zinc-blende InP (F-43m) by PBEsol (remark: without LO-TO splitting) → highest phonon wavenumber at q = 0 (without LO–TO splitting) 296 cm⁻¹; vs observed: highest zone-centre phonon = 302 cm⁻¹ (zinc blende, confocal micro-Raman)
Sr₂AsF (P4/mmm, tetragonal), biaxially strained by -3% in the (001) plane, cell otherwise fixed by PBEsol (remark: without LO-TO splitting) → highest phonon wavenumber at q = 0 (without LO–TO splitting) 303 cm⁻¹
BiSbSeTe₂, 2D slab by PBEsol (remark: without LO-TO splitting) → highest phonon wavenumber at q = 0 (without LO–TO splitting) 179 cm⁻¹
CoPtNi₂ intermetallic (R3m, rhombohedral) by EAM (force field) (remark: without LO-TO splitting) → highest phonon wavenumber at q = 0 (without LO–TO splitting) 299 cm⁻¹
GeSi3 (P3m1), at 0.5 GPa by GFN1-xTB (tight binding) (remark: without LO-TO splitting) → highest phonon wavenumber at q = 0 (without LO–TO splitting) 450 cm⁻¹; vs observed: Si0.75Ge0.25 (diamond-type random alloy, Fd-3m): highest zone-centre phonon = 502 cm⁻¹ (film, 300 K, Raman scattering)
beta-tin Si (I4₁/amd, tetragonal), uniaxial [110] strain of +1.2% by PET-OMAD-S (machine-learned potential) (remark: without LO-TO splitting) → highest phonon wavenumber at q = 0 (without LO–TO splitting) 335 cm⁻¹; vs observed: unstrained Si (diamond, Fd-3m): highest zone-centre phonon = 519.5 cm⁻¹ (Raman)
MgZnSe₂ (magnesium zinc selenide) (P4/mmm, tetragonal) by PET-OMAD-S (machine-learned potential) (remark: without LO-TO splitting) → highest phonon wavenumber at q = 0 (without LO–TO splitting) 234 cm⁻¹
Ga3PAs2 (Imm2) by PBE (remark: without LO-TO splitting) → highest phonon wavenumber at q = 0 (without LO–TO splitting) 340 cm⁻¹
C, 2D slab, uniaxial strain ε_yy = +2.4%, y in-plane and ⊥ shortest lattice vector by LCBOP (force field) (remark: without LO-TO splitting) → highest phonon wavenumber at q = 0 (without LO–TO splitting) 1484 cm⁻¹
AuSbF₄ (Cmmm, orthorhombic) by PET-MAD-S 1.6+D3(BJ) (machine-learned potential) (remark: without LO-TO splitting) → highest phonon wavenumber at q = 0 (without LO–TO splitting) 430 cm⁻¹
B₂NP (P3m1, trigonal), under biaxial strain of -1% in the (11-20) plane by PET-MAD-S 1.6 (machine-learned potential) (remark: without LO-TO splitting) → highest phonon wavenumber at q = 0 (without LO–TO splitting) 1028 cm⁻¹
RuNi₃Si₄ (ruthenium nickel silicide) (R3, rhombohedral) by SevenNet-0 (machine-learned potential) (remark: without LO-TO splitting) → highest phonon wavenumber at q = 0 (without LO–TO splitting) 340 cm⁻¹